Computed values

| formula | space group | system | method | volume per atom [A^3/atom] | experimental value |
|---|---|---|---|---|---|
| C15 ZrMo2 | Fd-3m | +0.8% biaxial strain in the (001) plane | PET-OMat-S (machine-learned potential) | 19 | unstrained ZrMo2 (Fd-3m): volume 17.92 Å³/atom (diffraction) |
| N<sub>2</sub>SnZn | P3m1 | - | revPBE | 15 | - |